Calculated properties

* ordered Ba0.5Sr0.5WO4 (I-4m2, no. 119): N12 volume 17.9 Å³ per atom
* zinc-blende GaAs (F-43m), +2.25% shear strain between [001] and [110]: PET-OMAD-S (machine-learned potential) energy relative to the unstrained cell 1.796 meV/atom, shear stress 1.125 GPa
* Rb2SrCd2S4 (C2/m, no. 12), +2% biaxial strain in the (001) plane: PBEsol lowest optical phonon at the zone centre (negative if imaginary) 42.43 cm⁻¹, mean electronic relative permittivity 4.536, long-wavelength refractive index (mean over directions) 2.130
* Ba3PtAu2Sb3 (R32): PBEsol theoretical band gap 0.00 eV
* SrMg2H6 (P4/mmm, no. 123): r2SCAN lowest optical phonon at the zone centre (negative if imaginary) 165.7 cm⁻¹
* WPdPt (Cmcm): PET-MAD-S 1.6 (machine-learned potential) volume 15.1 Å³ per atom
* NbWB (Cmcm): PET-MAD-S 1.6 (machine-learned potential) volume 12.9 Å³ per atom
* PtPbF6 (R-3, no. 148): r2SCAN hole mass (harmonic mean over directions) 2.014 m_e
* NbW3TiC5 (P3m1, no. 156): PBEsol bulk modulus 339 GPa
* ordered Mg0.5Cd0.5S0.5Te0.5 (P3m1, no. 156): HSE06 theoretical band gap 1.55 eV
* Hf2SnS3Se3 (R3, no. 146): TPSS hole mass (harmonic mean over directions) 0.321 m_e
* SrAg2S2 (P-3m1, no. 164): PBEsol bulk modulus 66 GPa
* Ba2Ca2O2SeTe (P3m1): PBEsol lowest optical phonon at the zone centre (negative if imaginary) 48.29 cm⁻¹, mean electronic relative permittivity 4.559, long-wavelength refractive index (mean over directions) 2.135, birefringence (extraordinary less ordinary index) -0.030
* Sc2Si (Cmcm), on the lattice of Y2Si: r2SCAN theoretical band gap 0.00 eV
* antiferrodistortive strontium titanate, -1% uniaxial strain along [100]: PET-MAD-S 1.6 (machine-learned potential) volume 11.8 Å³ per atom [measured: unstrained SrTiO3 (I4/mcm): volume 11.84 Å³/atom (diffraction)]
* Ca4Po3Te (Pm-3m, no. 221): PBEsol mean electron effective mass 0.33 electron masses